{"formula": "In3GaP4", "sg": "I212121", "observed": "In0.75Ga0.25P (P63mc): band gap = 1.6 eV (nanostructure, 10 K, photoluminescence assigned to band-to-band emission)", "xc": "r2SCAN", "calculated widest gap near the Fermi level [eV]": 1.251, "calculated gap between filled and empty levels [eV]": 1.251}
{"formula": "orthorhombic BiCaLi", "sg": "Pnma", "case": "(100) surface plane, 11.5 Å slab", "xc": "HSE06", "surface energy [J/m²]": 0.8}
{"formula": "Au3GaSn", "sg": "P21/m", "case": "(010) surface, 4.2 Å film", "xc": "PBEsol", "work function [eV]": 4.5}
{"formula": "monoclinic Li₂NbO₁₆Ta₅", "sg": "Pc", "xc": "r2SCAN", "formation energy [eV per atom]": -3.0}
{"formula": "HgBiAs", "case": "(11-20) film, about 8 Å thick, with Zn for the outermost Hg", "xc": "r2SCAN", "electron affinity [eV]": 3.8}
{"formula": "triclinic O₈PdPtTc₂", "sg": "P1̄", "xc": "r2SCAN", "density of states within about 0.4 eV of the Fermi level [states/eV per atom]": 0.542, "energy of mixing from TcPdO4 and TcPtO4 in the P21/c structure [meV/atom]": -1.000}
{"formula": "ε-Fe₃Ge", "observed": "ordered moment = 2 μB (hexagonal kagome, Mn3Sn type, for Fe)", "xc": "LDA", "density of states within about 0.4 eV of the Fermi level [states/eV per atom]": 0.783, "spin polarisation near the Fermi level [%]": -31.07, "largest spin moment on one atom [μB]": 2.218}
{"formula": "TaMoS4", "sg": "R3m", "case": "Sb substituting for Ta, 1 in 4", "xc": "optB86b-vdW", "remark": "doubtful", "density of states within about 0.4 eV of the Fermi level [states/eV per atom]": 0.255}
{"formula": "tetragonal As₂GaIn₂Sb", "sg": "I4̄m2", "xc": "PBEsol", "shear modulus (Hill average) [GPa]": 25.79, "Young's modulus (Hill average) [GPa]": 66.64, "elastic constant C11 [GPa]": 91.97, "elastic constant C12 [GPa]": 26.83, "elastic constant C13 [GPa]": 41.60, "elastic constant C33 [GPa]": 76.64}
{"formula": "monoclinic Cu₂MgO₁₄P₄Zn", "sg": "C2", "xc": "HSE06", "remark": "doubtful: two programs disagree under PBEsol", "magnetic moment [μB per atom]": 0.1}
{"formula": "trigonal Ag₂Mg₆Rh", "sg": "P3̄m1", "case": "(0001) surface plane, 8.7 Å slab", "xc": "WC", "remark": "doubtful", "density of states within about 0.2 eV of the Fermi level [states/eV per atom]": 0.491}
{"formula": "trigonal Hf₂S₄TaTe₂", "sg": "P3m1", "case": "Se dopant on a Te site (SeTe) (next to 3 Ta), substitution level 1/8", "xc": "r2SCAN+D3(BJ)", "density of states within about 0.4 eV of the Fermi level [states/eV per atom]": 0.335}
{"formula": "triclinic Cs₂P₂Se₆Zn", "sg": "P1̄", "case": "I dopant on a Se site (ISe) (site 1 of 6), substitution level 1/24", "xc": "HSE06", "substitution energy [eV]": 0.4}
{"formula": "orthorhombic O₆Pt₂RhZn", "sg": "Cmmm", "case": "Se dopant on an O site (SeO) (4-fold site), substitution level 1/18", "xc": "PBEsol", "density of states within about 0.4 eV of the Fermi level [states/eV per atom]": 0.303, "spin polarisation near the Fermi level [%]": -13.75, "net spin moment of the cell [μB]": 1.169, "largest spin moment on one atom [μB]": 0.281}
{"formula": "hexagonal Nb₅Si₃", "sg": "P6₃/mcm", "case": "Sc dopant on a Nb site (ScNb) (8-fold site), substitution level 1/20", "xc": "PET-OMat-S (machine-learned potential)", "substitution energy [eV]": 0.0}
{"formula": "orthorhombic BiNO₄", "sg": "Aem2", "case": "free-standing 2D crystal, 2 layers thick", "xc": "r2SCAN+D3(BJ)-ATM", "ionization energy [eV]": 8.5}
{"formula": "Mg5Rh6Si", "sg": "Cmmm", "case": "(010) surface, 19.3 Å film", "xc": "PBEsol", "remark": "doubtful", "density of states within about 0.2 eV of the Fermi level [states/eV per atom]": 0.533}
{"formula": "orthorhombic MoO₄Ta", "sg": "Cmmm", "xc": "PBEsol", "calculated band gap [eV]": 0.0}
{"formula": "tetragonal GeHgRb₂Se₄", "sg": "I4̄", "case": "Sr dopant on a Rb site (SrRb) (8-fold site), substitution level 1/8", "xc": "PET-MAD-S 1.6 (machine-learned potential)", "substitution energy [eV]": -1.2}
{"formula": "rhombohedral Ag₃Al₄CuO₈", "sg": "R3̄m", "xc": "PBEsol", "bulk modulus [GPa]": 173}
{"formula": "Ba3TaSn2O9", "sg": "P4/mmm", "case": "neutral Ta interstitial, 30-atom cell", "xc": "HSE12s", "density of states within about 0.4 eV of the Fermi level [states/eV per atom]": 0.058}
{"formula": "orthorhombic BaPt₂SrTe₂", "sg": "Imm2", "xc": "PET-MAD-S 1.6+D3(BJ) (machine-learned potential)", "bulk modulus [GPa]": 65}
{"formula": "hexagonal PdTe", "case": "Cl dopant on a Te site (ClTe), substitution level 1/24", "xc": "MS0", "remark": "doubtful", "density of states within about 0.4 eV of the Fermi level [states/eV per atom]": 0.429}
{"formula": "Pt₈V", "case": "(110)-cut slab, ~12 Å thick, outermost Pt replaced by Pd", "xc": "r2SCAN", "density of states within about 0.2 eV of the Fermi level [states/eV per atom]": 1.063}